1. InSbSTe2, sheet, on the lattice of BiSbSTe2: LAK (remark: doubtful) ionization potential (IP) 5.92 eV
2. In2SeS in Pmn21: LDA average electron effective mass 0.31 m0
3. Ge8SSe7 in Cm, +2.4% biaxial strain parallel to (001), zero out-of-plane strain: LDA average electron effective mass 0.26 m0
4. In6PSb5 in P-4m2: PBEsol theoretical Eg 0.00 eV
5. Sc3Ga2AlN6 in Cm, at p = 8 GPa: r²SCAN theoretical Eg 2.41 eV
6. GaAl2As3 in P3m1: WC volume per atom 23.3 Å³ per atom
7. HfTa2Ge6 in C222, -3% biaxial strain in the (100) plane: r²SCAN DOS within ~0.2 eV of EF 0.237 states/eV per atom, strain energy per atom 40.29 meV atom⁻¹, mean in-plane stress σ∥ (positive = tensile) -13.65 GPa
8. Sn8SSe5Te2 in Pm: rev-vdW-DF2 (remark: doubtful) average electron effective mass 0.21 m0
9. HfGeO4 in R-3m: MACE-MPA-0 (machine-learned potential) volume per atom 10.1 Å³ per atom [experiment: HfGeO4 (I41/a): volume = 10.34 Å³/atom (diffraction)]
10. cotunnite (PbCl2) in Pnma, -0.8% uniaxial strain along [100]: HSE06@PBE theoretical minimum vertical band gap 5.002 eV [experiment: unstrained PbCl2 (orthorhombic, Pnma): band gap = 4.86 eV (5 K, from n=1 and n=2 excitons, assumed hydrogenic, exciton series)]
11. Ta2TiAl9 in Fmmm: MACE-MPA-0 (machine-learned potential) compression modulus 152 GPa
12. L12 ScAl3: PBEsol DOS within ~0.2 eV of EF 0.314 states/eV per atom
13. SbPbPO6 in P312: PBE lowest zone-center optical phonon frequency (negative if imaginary) 76.55 cm⁻¹
14. LaZnPO in P4/nmm, (100) plane strained biaxially by -1%: PET-OMAD-S (machine-learned potential) (remark: without LO-TO splitting) highest-frequency Γ mode without LO–TO splitting 402 cm⁻¹
15. TiWSi4 in Amm2: MS2 (remark: doubtful: it includes the strain energy of another functional's geometry) formation energy -0.07 eV per atom
16. Ti3NbN4 in P4/mmm, -1.2% uniaxial strain along [110]: SevenNet-l3i5 (machine-learned potential) volume per atom 9.9 Å³ per atom
17. CuSn4 in I4/mmm: revPBE (remark: doubtful: it includes the strain energy of another functional's geometry) formation energy 0.11 eV per atom
18. PtS2 in P-3m1: PBE+D3(BJ) volume per atom 17.3 Å³ per atom [experiment: volume = 18.26 Å³/atom (diffraction)]
19. TiSi2C3 in P3m1: rVV10 volume per atom 10.9 Å³ per atom
20. CdMgSSe in Pmm2: r²SCAN+rVV10 compression modulus 57 GPa
21. Cd5SSe3Te in Imm2: r²SCAN mass density 5.431 g/cm³, mean nearest-neighbour distance 2.650 Å, unit cell dimension a 4.372 Å, b-axis lattice constant 4.373 Å, c-axis length 30.66 Å, average nearest-neighbor distance at the 4-coordinate Cd site 2.672 Å
22. Hf2TiSiO8 in I-4m2, [110] axis strained uniaxially by +1.2%: optB88-vdW strain energy per atom 0.749 meV atom⁻¹, longitudinal stress in uniaxial tension (+) or compression (−) 1.763 GPa
23. tetragonal BaTiO3: PBE volume per atom 13.4 Å³ per atom [experiment: volume = 12.86 Å³/atom (diffraction)]
24. full-Heusler TiFe2Sn: PBEsol (remark: without LO-TO splitting) highest-frequency Γ mode without LO–TO splitting 272 cm⁻¹
25. InCl, sheet, on the lattice of InBr: LDA theoretical Eg 2.56 eV
26. CrNbS4 in P-6m2: revPBE+SOC (remark: doubtful) DOS within ~0.2 eV of EF 0.477 states/eV per atom
27. MgI2 in R-3m: PET-MAD-S 1.6+D3(BJ) (machine-learned potential) compression modulus 18 GPa
28. In2Ga3As5 in R3m, (0001) plane strained biaxially by +1%: PBEsol theoretical Eg 0.00 eV [experiment: Ga0.6In0.4As (alloy, F-43m): band gap = 0.9 eV (polycrystal, direct, n-type, extrapolated to 0 K, optical absorption)]
29. Mg2C in Fm-3m: r²SCAN lowest zone-center optical phonon frequency (negative if imaginary) 383.2 cm⁻¹
30. SnSi2 in P3m1, fixed GeSi2 cell: WC DOS within ~0.4 eV of EF 0.112 states/eV per atom
31. GeSiO4 in C2/c: PBEsol direction-averaged hole mass mh (harmonic mean) 1.905 m0
32. Al3BP4 in P-43m: PBE static dielectric constant κ 11.1